Calculated properties

* M-YTaO4 in C2/c, Lu substituting for Y, 1 in 4: HSE calculated largest energy gap near the Fermi level 5.752 eV, calculated HOMO-LUMO gap 5.752 eV; vs observed: undoped YTaO4 (C2/c): band gap = 5.0 eV (transmittance)
* delafossite copper indium oxide: HSE calculated largest energy gap near the Fermi level 1.716 eV, calculated HOMO-LUMO gap 1.716 eV